Computed values

Task: estimate the CHGNet 0.3.0+D3(BJ) (machine-learned potential) result for WSSe in P-3m1, no. 164 (+1.5% [11-20] uniaxial strain) (remark: without LO-TO splitting).
Answer: maximum zone-center phonon frequency (no LO-TO splitting) 381 cm^-1
Experiment gives WSSe (P3m1) a highest zone-centre phonon of 422 cm⁻¹ (film, 1 layer, 10 K, Raman).